Pb6Se3TeS2 (space group C2/m) by PET-OMAD-S (machine-learned potential) (remark: without LO-TO splitting) → highest zone-center phonon 182 cm-1
FeVF6 (space group Fm-3m), constrained to the FeNbF6 lattice by PBEsol (remark: doubtful: the cells may be in different spin or electronic states, so their differences needn't come from the stated change; without LO-TO splitting) → highest zone-center phonon 414 cm-1
LiSc2BiO6 (space group R3), at 8 GPa by PBEsol → lowest optical phonon at the zone centre (negative if imaginary) 168.1 cm⁻¹, mean electronic relative permittivity 5.110, long-wavelength refractive index (mean over directions) 2.260, birefringence (extraordinary less ordinary index) -0.079
NaAlSbH (space group P63mc) by HSE06 → calculated smallest direct gap 2.777 eV
ordered Ta0.5Nb0.5Zn (space group P4/mmm) by PBEsol → resistivity times mean free path, ρλ (along c) 23.96 10⁻¹⁶ Ω m²
Ba2H3Cl (space group P-3m1) by mBEEF → formation energy -1.24 eV/atom
W4NiGaC2 (space group P-6m2) by MS1 → formation energy 0.24 eV/atom
Fe2CoNiPd4P4 (space group I-42m) by PBEsol → bulk modulus 211 GPa
Li3SbS4 (space group P-43m), +0.5% biaxial strain in the (001) plane by r2SCAN+SOC → volume 21.7 Å³/atom
Hf2NbAg (space group P4/mmm) by HISS (remark: doubtful: it relaxed to a cell whose proportions differ from the given one's by over 8%) → volume 20.3 Å³/atom
MgPt2In (space group I4/mmm), under biaxial strain of +1.5% in the (001) plane by SevenNet-l3i5 (machine-learned potential) (remark: without LO-TO splitting) → highest zone-center phonon 253 cm-1
FePd2Cu (space group P4/mmm) by EAM (force field) (remark: without LO-TO splitting) → highest zone-center phonon 245 cm-1
Pt2Pd2CoNi3 (space group C2/m) by PET-OMat-S (machine-learned potential) → bulk modulus 183 GPa
Co3Ni (space group Pm-3m), at 6 GPa by HISS (remark: without LO-TO splitting) → highest zone-center phonon 314 cm-1
Be4SO7 (space group F-43m) by LDA (remark: doubtful) → hole mass (harmonic mean over directions) 1.371 m_e
Sn2HfGeAs4 (space group Cm) by r2SCAN+D3(BJ) → formation energy -0.03 eV/atom
lutetium tantalate (space group I4_1/a) by GAM (remark: doubtful) → electron effective mass 2.43 m_e
ordered BaTe0.25Se0.75 (space group R-3m) by PBEsol → static dielectric constant 13.7
Mg2ZrCu4Ge (space group P4/mmm) by HSE06 → bulk modulus 87 GPa
Cs2AgRhF6 (space group Fm-3m) by PET-MAD-S 1.6+D3(BJ) (machine-learned potential) → bulk modulus 55 GPa
K3Nb2BiO9 (space group P-3m1) by HSE06 → formation energy -2.07 eV/atom
Co4Ti3Al (space group Im-3m), constrained to the Co4Ti3Fe lattice by PBEsol → density of states within about 0.2 eV of the Fermi level 0.886 states/eV per atom, spin polarisation near the Fermi level 22.72 %, largest spin moment on one atom 0.498 μB
ordered In0.2Al0.8P0.8As0.2 (space group R3m), ε = +2% along [1-100], all other strain components zero by PBEsol (remark: without LO-TO splitting) → highest zone-center phonon 453 cm-1
TaTi2InB (space group P4/mmm) by HSE06 → formation energy -0.36 eV/atom
ordered Rb2S0.5Se0.5 (space group P4/mmm), under biaxial strain of -0.5% in the (001) plane by HSE03+SOC → volume 41.2 Å³/atom
delafossite silver aluminate (space group R-3m) by r2SCAN → calculated band gap 1.86 eV [measured: optical gap 3.6 eV (powder, diffuse reflectance)]
Ag2Al (space group C2/c) by PBEsol → resistivity at 300 K 6.4 μΩ cm [measured: Ag2Al (P63/mmc): resistivity 29.7 μΩ cm (298 K)]
Ru4RhPt (space group P-6m2) by rev-vdW-DF2 → density of states within about 0.2 eV of the Fermi level 1.062 states/eV per atom
Rb2PdAs2 (space group Cmcm) by r2SCAN → highest zone-centre vibration of the computed cell 287.7 cm⁻¹
K2MgGeSe4 (space group I-42m) by PBEsol → elastic constant C33 72.87 GPa, elastic constant C44 10.49 GPa, Poisson's ratio (Hill average) 0.263, longitudinal speed of sound in a polycrystal 3.293 km/s, transverse speed of sound in a polycrystal 1.867 km/s, elastic Debye temperature 208.1 K
ordered Sc0.5In0.25Al0.25N (space group Cmmm) by r2SCAN (remark: without LO-TO splitting) → highest zone-center phonon 676 cm-1
MgBe4S2Se3 (space group Imm2) by rVV10 (remark: doubtful) → hole mass (harmonic mean over directions) 0.764 m_e